We ran WC on a two-dimensional crystal of cobalt chloride (CoCl2) (+2% uniaxial strain along the shortest lattice vector) and found that its total magnetic moment per atom is 1.0 μB per atom.

When Bi2Sb4Se2Te7 (space group No. 8) ((100) in-plane biaxial strain of -3%) is calculated with PBE+D3(BJ), the elastic strain energy is 15.72 meV/atom and the mean in-plane stress σ∥ (positive = tensile) is -2.848 GPa.

We ran MACE-MPA-0 (machine-learned potential) on B2 HfOs and found that its atomic volume is 17 Å^3/atom. In the lab, HfOs (Pm-3m) shows a volume of 16.99 Å³/atom (diffraction).

When ordered GaSe0.5S0.5 (space group No. 186) (uniaxial [1-100] strain of +2%, laterally clamped) is calculated with SevenNet-l3i5+D3(BJ) (machine-learned potential), the elastic strain energy is 2.525 meV/atom and the uniaxial stress σ (positive in tension) is 1.720 GPa.

We ran MACE-MPA-0 (machine-learned potential) on lithium indium oxide (LiInO2) (space group No. 194) (remark: without LO-TO splitting) and found that its ω_max(Γ) is 835 cm^-1.

When half-Heusler YPdBi (space group F-43m) is calculated with SCAN (remark: doubtful: the gap is so narrow that the bands may be crossed or inverted), the calculated Eg (direct) is 0.052 eV. In experiments on it, the band gap is 0.1 eV (4.6 K, scanning tunnelling spectroscopy).

When molybdenum rhenium sulfide (MoReS4) (space group No. 6) is calculated with LDA, the calculated band-gap energy is 0.0 eV.

When NbW3 (space group Pm-3m) (on the lattice of NbZn3) is calculated with LDA, the N(E) within ~0.2 eV of EF is 1.232 states/eV per atom and the average band velocity magnitude at EF is 4.246 10⁵ m/s.